Computed values

Crystal  Symmetry  Case  Functional  Average volume per atom [A^3/atom]  experiment
indium oxide (In2O3)  C2/m  -  PET-OMat-S (machine-learned potential)  13.8  In2O3 (R-3c): volume = 12.61 Å³/atom (diffraction)
Cu2TlAlS4  I-42m  -  HSE  20.4  -
Ca2InO3F  P4/nmm  -  HISS  14.4  -
Mg2Cd2SSe3  P3m1  +1% biaxial strain in the (11-20) plane  r²SCAN  26.9  -
ordered ScBr2I0.5Cl0.5  Cm  -  r²SCAN+rVV10  31.0  -
Sr-Rh-Al compound Sr2Rh3Al  R-3m  -  r²SCAN  19.2  -
tin zirconium sulfide (SnZr3S8)  C2/m  -  HSE06+D3(BJ)  21.5  -
tin arsenide (SnAs)  P63/mmc  -  rMS-RPBEl  29.0  -
Mo-Al compound MoAl7  P2/m  -  GGA-PBEsol  15.7  -
SrZn2SiAs  I4mm  -  r²SCAN  20.3  -
double perovskite Sr2AlNbO6  -  biaxially strained by +1% in the (001) plane  GGA-PBEsol  11.9  -
Ca3Zn2Ga  P4/mmm  -1% biaxial strain in the (100) plane  WC  23.3  -
AlB3AsSb3  Pmm2  -  r²SCAN  19.4  -
Sn5Si2C  Cmm2  -  MS-B86bl  25.6  -
Zr-Mn-Pd compound Zr3Mn2Pd  P4/mmm  -  r²SCAN  16.9  -
calcium zinc silicide (CaZnSi)  Imma  -  GGA-PBEsol  18.1  -